PBE run on rutile tin dioxide, at 6 GPa finished: harmonic mean of the directional hole effective masses = 1.295 m_0
PBEsol run on half-Heusler GeHfPt finished: harmonic mean of the directional hole effective masses = 0.317 m_0, isotropic shear modulus μ (Hill approximation) = 65.72 GPa, VRH-averaged elastic modulus E = 174.0 GPa, elastic stiffness c11 = 227.2 GPa, elastic stiffness c12 = 132.9 GPa, elastic stiffness c44 = 82.06 GPa
LDA (VWN) run on cuprite cuprous oxide, -1% biaxial strain in the (001) plane finished: harmonic mean of the directional hole effective masses = 0.359 m_0; vs observed: unstrained Cu2O (cuprite, Pn-3m): hole mass 0.58 m_e
r2SCAN run on tetragonal MgO2Zn (P-4m2, no. 115), +1.6% biaxial strain in the (100) plane, other dimensions held finished: harmonic mean of the directional hole effective masses = 0.904 m_0, strain energy = 5.545 meV/atom, mean biaxial stress (tension positive) = 4.778 GPa
LAK run on AlB2N2P (P3m1) (remark: doubtful) finished: harmonic mean of the directional hole effective masses = 0.368 m_0
PBEsol run on cubic H4LiNa3 (Pm-3m, no. 221) finished: harmonic mean of the directional hole effective masses = 0.961 m_0, isotropic shear modulus μ (Hill approximation) = 23.50 GPa, VRH-averaged elastic modulus E = 54.51 GPa, maximum zone-centre vibrational frequency of the computational cell = 909.7 cm⁻¹, Voigt-Reuss-Hill Poisson ratio ν_VRH = 0.160, polycrystalline longitudinal sound velocity = 6.602 km/s
PBEsol run on K2NiF4-type barium orthostannate, +1.6% uniaxial strain along [001], other dimensions held (remark: doubtful) finished: harmonic mean of the directional hole effective masses = 1.817 m_0
PBEsol run on trigonal B2InN2P (P3m1, no. 156) finished: harmonic mean of the directional hole effective masses = 0.313 m_0
r2SCAN run on calcite-type sodium nitrate (remark: doubtful) finished: harmonic mean of the directional hole effective masses = 6.798 m_0
optB88-vdW run on 3C-SiC (F-43m), -0.8% uniaxial strain along [110] finished: harmonic mean of the directional hole effective masses = 0.506 m_0, strain energy = 0.979 meV/atom, uniaxial stress σ (positive in tension) = -3.769 GPa; vs observed: unstrained SiC (3C, F-43m): hole mass 0.45 m_e
WC run on c-boron nitride, +2.4% uniaxial strain along [110], other dimensions held finished: harmonic mean of the directional hole effective masses = 0.578 m_0
SCAN run on tetragonal O4SiSn (I4_1md, no. 109) finished: harmonic mean of the directional hole effective masses = 1.403 m_0